DFT results

Al₄HfZrC₅ (space group R3m), +1.6% biaxial strain in the (0001) plane, other dimensions held / GGA-PBE / ⟨dNN⟩ 2.112 Å / shortest bond length from Al to its first coordination sphere 1.957 Å / maximum distance from Al to its first-shell neighbors 2.190 Å
InAl₂As₃ (space group P3m1), -2% biaxial strain in the (0001) plane / r²SCAN / energy relative to the unstrained structure 9.760 meV/atom / half-trace of the in-plane stress tensor (compression negative) -3.250 GPa
SnSi₄C₃Ge₂ (space group P3m1) / rSCAN / mean density of states in a window of roughly ±0.2 eV centred on EF 0.210 states/eV per atom
AlB2 (space group P6/mmm), +2.25% biaxial strain in the (10-10) plane / GGA-PBE (remark: doubtful) / mean density of states in a window of roughly ±0.2 eV centred on EF 0.130 states/eV per atom
CaCdI₄ (space group P2/m) / PBE+D4 (remark: without LO-TO splitting) / highest Γ-point phonon frequency 205 cm^-1
ordered PbHf₀.₅Ti₀.₅O₃ (space group Pmm2) / RPBE / calculated E_gap 2.38 eV
Mg₃NH₃ (space group Pm-3m) / PET-MAD-S 1.6 (machine-learned potential) / mean atomic volume 10.4 Å3/atom
LuBa₂Cu₃O₆ (space group P4/mmm), -1.6% biaxial strain in the (001) plane / GGA-PBEsol (remark: doubtful: the average over energy may be far from the value at the Fermi level itself, and can even change the other way) / mean density of states in a window of roughly ±0.4 eV centred on EF 0.336 states/eV per atom
ordered In₀.₂₅Ga₀.₇₅Te (space group P3m1) / PBE+D3(BJ) / E_f -0.29 eV atom⁻¹
GeSi₃C₃Sn (space group Cm) / GGA-PBE / mean atomic volume 14.1 Å3/atom
double perovskite MgBa₂TeO₆ / MACE-MPA-0 (machine-learned potential) (remark: without LO-TO splitting) / highest Γ-point phonon frequency 664 cm^-1; vs lab value: highest zone-centre phonon 724 cm⁻¹ (powder, Raman)
Ag₅InSn₂ (space group Pmm2), at 4 GPa / GGA-PBE / mean atomic volume 19.5 Å3/atom
IrCoAl₂ (space group P2₁) / GGA-PBEsol / mean distance between the aluminum site and the 13 closest atoms 2.697 Å
monoclinic indium monoselenide (space group C2/m) / r²SCAN (remark: doubtful: it includes the strain energy of another functional's geometry) / energy relative to the R3m phase 39.25 meV/atom
ordered Sn₀.₂₅Ge₀.₅Si₀.₂₅O₂ (space group C2/m), -1% biaxial strain in the (001) plane / GGA-PBEsol / mh* (harmonic average over directions) 1.381 mₑ / energy relative to the unstrained structure 2.503 meV/atom / half-trace of the in-plane stress tensor (compression negative) -3.890 GPa
Cr₂Ru₃Si (space group P6₃/mmc) / GGA-PBE / maximum atom-resolved spin moment 1.980 μB
Ga₅AlN₆ (space group Pm) / PET-OMat-S (machine-learned potential) / arithmetic mean of the Voigt and Reuss shear moduli 109.1 GPa / Young's modulus E in the Hill approximation 269.8 GPa
orthorhombic nickel germanide (space group Pnma), -1% biaxial strain in the (010) plane / MACE-MPA-0 (machine-learned potential) / energy relative to the unstrained structure 0.935 meV/atom / half-trace of the in-plane stress tensor (compression negative) -1.078 GPa
CaSn (space group Cmcm), +2% uniaxial strain along [001] / GGA-PBE / mean density of states in a window of roughly ±0.2 eV centred on EF 0.511 states/eV per atom / energy relative to the unstrained structure 2.002 meV/atom / σ_uniaxial (tensile > 0) 1.116 GPa
NiAgAl₃ (space group P3m1) / GGA-PBE / mean atomic volume 15.9 Å3/atom
ordered In₀.₇₅Ga₀.₂₅Se₀.₅S₀.₅ (space group P3m1), at 6 GPa / PBEsol+D3(BJ)+SOC / calculated E_gap 0.72 eV
BaSrHfZrO6 (space group P4/nmm) / MACE-MPA-0 (machine-learned potential) / mean atomic volume 14.8 Å3/atom
ordered ZrGe₀.₇₅Sn₀.₂₅ (space group P3m1) / GGA-PBEsol / mean density of states in a window of roughly ±0.2 eV centred on EF 0.622 states/eV per atom
YScAlN₃ (space group C2/m), at 6 GPa / GGA-PBE / calculated E_gap 0.31 eV